GGA-PBEsol predicts that TiIrO4 (titanium iridium oxide) (Cmmm) has an E_form of -1.93 eV atom⁻¹.
GGA-PBEsol predicts that Na2PtH6 (Fm-3m) has an E_form of -0.40 eV atom⁻¹.
GGA-PBE predicts that neutral antisite cobalt on the tungsten sublattice (Co_W) in D019 Co3W (P63/mmc) (24-atom supercell, Co-rich conditions) has an E_form of 0.74 eV.
GGA-PBE gives Hf3S5Se (P31m) an electron band mass of 0.54 m_e.
SevenNet-0+D3(BJ) (machine-learned potential) predicts that ordered Zr0.25Ti0.75O2 (Cm) has an average volume per atom of 12.4 Å^3/atom.
GGA-PBEsol predicts that the (11-20) surface of ordered Sn1.5Ge0.5C (P3m1) (film thickness 5.7 Å) (remark: doubtful: it includes the strain energy of another functional's geometry) has a surface energy of 0.54 J/m².
HSE06@PBE gives the (110) surface of zirconium orthosilicate (F-43m) (film thickness 8.8 Å) a calculated electronic band gap of 2.86 eV. Experiment gives bulk ZrSiO4 (phase not stated) a band gap of 6.5 eV (approximate).
SevenNet-l3i5+D3(BJ) (machine-learned potential) gives a sheet of 3R-molybdenum(IV) selenide (1 monolayer) a cleavage energy of 0.54 J/m².
DFT-LDA gives a sheet of boron nitride (Fmm2) (number of layers: 2) a calculated electronic band gap of 4.00 eV. In the lab, BN (hexagonal, P63/mmc) shows a band gap of 5.9 eV (monolayer, 298 K, approximate value).
HSE03 predicts that a sheet of Bi2OS2 has a calculated max. energy gap near EF of 1.282 eV and a calculated energy gap between occupied and unoccupied states of 1.282 eV.
DFT-LDA gives a neutral vacancy on the selenium sublattice (V_Se) (site 4 of 4) in MnSb2Se4 (P-1) (28-atom supercell, referenced to the pure elements) (remark: not the ground state; doubtful: it includes the strain energy of another functional's geometry) an E_form of 1.94 eV.
PW91 gives LiAlO2 (P41212) (remark: doubtful: it includes the strain energy of another functional's geometry) an E_form of -2.75 eV atom⁻¹. Measurements on it find a formation enthalpy of -1188 kJ/mol (298.15 K, isoperibol solution calorimetry).